HSE06 run on Ga2Ag2STe3 (space group Pm), P1 ordered phase, 50% dissimilar pairs finished: theoretical band gap = 0.00 eV
PBEsol run on Ni5MgBaP2 (space group P4/mmm), under uniaxial strain of +1% in the [110] direction finished: density of states N(E) averaged over approximately EF ± 0.2 eV = 0.652 states/eV per atom, strain energy per atom = 0.037 meV atom⁻¹, uniaxial stress σ (positive in tension) = 0.186 GPa
PBEsol run on Ga3Hf2Si (space group Fddd) finished: V/N = 17.2 Å^3/atom
r²SCAN run on AgCu2Bi4 (space group R-3m), at 6 GPa finished: lattice parameter a = 4.465 Å, unit-cell parameter c = 27.80 Å, mass density = 11.11 g/cm3, mean nearest-neighbour distance = 2.746 Å, distance from bismuth to the closest atom in its first coordination shell = 2.759 Å, longest Bi–neighbour distance in the first coordination sphere = 3.414 Å
PBEsol run on GaNiHf (space group P-62m), +1.5% (0001) biaxial strain finished: density of states N(E) averaged over approximately EF ± 0.2 eV = 0.358 states/eV per atom, strain energy per atom = 4.778 meV atom⁻¹, mean in-plane stress (negative in compression) = 3.379 GPa
r²SCAN run on Zn4PbS3Se2 (space group I-4m2) finished: V/N = 23.3 Å^3/atom
HSE06 run on Cu3Ag2 (space group R-3m) finished: V/N = 14.5 Å^3/atom
HSE06 run on Ir3Fe (space group P63/mmc) (remark: not the ground state; doubtful) finished: V/N = 13.8 Å^3/atom
HSE06 run on VMn3Ag3Te8 (space group R-3m) finished: highest spin magnetic moment among all atomic sites = 4.158 μ_B
PET-OMAD-S (machine-learned potential) run on Sn4CuAu2 (space group C2/m), under 1 GPa pressure finished: V/N = 21.8 Å^3/atom
TM run on FeCo2Ge (space group P4/mmm), +1.6% biaxial strain in the (001) plane, other dimensions held finished: magnetization M = 1.39 μB per atom; vs experiment: unstrained FeCo2Ge (Fm-3m): saturation moment per atom 1.525 μB (polycrystal, magnetometry)
optPBE-vdW run on SnInS (space group R-3m) finished: V/N = 31.1 Å^3/atom